r2SCAN predicts that cubic ScCd3 (Fm-3m, cubic) (under 3 GPa pressure) has an atomic volume of 20.1 Å3/atom. Experiment gives ScCd3 (P63/mmc) at ambient pressure a volume of 21.05 Å³/atom (diffraction).

r2SCAN predicts that orthorhombic NbTaRuCo5 (Pmm2, orthorhombic) (under 5 GPa pressure) has an atomic volume of 12.0 Å3/atom.

vdW-DF2 predicts that BaNiS2 (P4/nmm) (+1% uniaxial strain along [110]) has an atomic volume of 23.9 Å3/atom. As measured, unstrained BaNiS2 (P4/nmm) has a volume of 21.82 Å³/atom (diffraction).

LDA predicts that rutile TiO2 (ε_biax = +1.5% in the (100) plane) has an atomic volume of 10.2 Å3/atom. In experiments on unstrained TiO2 (P42/mnm), the volume is 10.41 Å³/atom (diffraction).

r²SCAN+rVV10 gives cubic S (Pm-3m, cubic) an atomic volume of 16.8 Å3/atom. As measured, S (Fddd) has a volume of 25.32 Å³/atom (diffraction).

MACE-MPA-0+D3(BJ) (machine-learned potential) predicts that delafossite CuAlO2 (R-3m, rhombohedral) has an atomic volume of 10.1 Å3/atom. When it is measured, the volume is 10.04 Å³/atom (diffraction).

PET-OMat-S (machine-learned potential) gives tetragonal Sr2ZrTiO6 (I4/m, tetragonal) (ε_biax = -1.5% in the (110) plane) an atomic volume of 12.9 Å3/atom.

PBEsol gives IrAgCu (Imm2) (at 3 GPa) an atomic volume of 14.0 Å3/atom.

SCC-DFTB (tight binding) predicts that R8 Si (ε_biax = -0.5% in the (0001) plane) has an atomic volume of 18.1 Å3/atom. In the lab, unstrained Si (Fd-3m) shows a volume of 20.02 Å³/atom (298 K, diffraction).

MACE-MPA-0 (machine-learned potential) gives L12 Pt3Ga (Pm-3m, cubic) an atomic volume of 15.3 Å3/atom. Experiment gives Pt3Ga (P4/mbm) a volume of 14.76 Å³/atom (diffraction).

PBEsol gives NaCl-type SnSe an atomic volume of 26.2 Å3/atom. Experiment gives it a volume of 27.27 Å³/atom (diffraction).

PET-OMat-S (machine-learned potential) gives monoclinic HfMn3Fe3Ge6 (P2, monoclinic) (uniaxial strain ∥ [100]: +2%) an atomic volume of 14.1 Å3/atom.

r2SCAN predicts that PbTiO2S (P4/mmm) has an atomic volume of 15.4 Å3/atom.

PBEsol gives tetragonal Hf2Ti3N5 (I4/mmm, tetragonal) (uniaxial strain ∥ [100]: +2.25%) an atomic volume of 10.4 Å3/atom.

LDA predicts that Sr2NbWO6 (P4/m) (at 8 GPa) has an atomic volume of 11.8 Å3/atom.

PBEsol predicts that Tl2FBr (P4/mmm) has an atomic volume of 30.0 Å3/atom.

PBEsol predicts that tetragonal YOCl (P4/nmm, tetragonal) has an atomic volume of 16.4 Å3/atom. Measurements on it find a volume of 16.75 Å³/atom (diffraction).

r2SCAN gives tetragonal SnSiGe2 (P-4m2, tetragonal) an atomic volume of 24.7 Å3/atom.

PET-OMAD-S (machine-learned potential) gives cubic LiGa (Fd-3m, cubic) an atomic volume of 14.6 Å3/atom. Measurements on it find a volume of 14.54 Å³/atom (diffraction).

PBE gives tetragonal Mn2GaAlSn2 (P4mm, tetragonal) (opposite spins on successive (110) layers) an atomic volume of 18.0 Å3/atom.

PBEsol predicts that rhombohedral CoAl (R-3m, rhombohedral) (non-spin-polarized) has an atomic volume of 11.8 Å3/atom.

PET-MAD-S 1.6 (machine-learned potential) gives Tl-2201 (Tl2Ba2CuO6) (I4/mmm, tetragonal) (uniaxial strain ∥ [110]: +4.5%) an atomic volume of 16.3 Å3/atom. As measured, unstrained Tl2Ba2CuO6 (Cmce) has a volume of 15.87 Å³/atom (diffraction).

PBE predicts that MnP-type PdGe (Pnma) has an atomic volume of 16.6 Å3/atom. Experimentally, it has a volume of 15.75 Å³/atom (diffraction).

PBE+U gives CaEu2Al3Ge3 (P63/mmc) an atomic volume of 24.1 Å3/atom.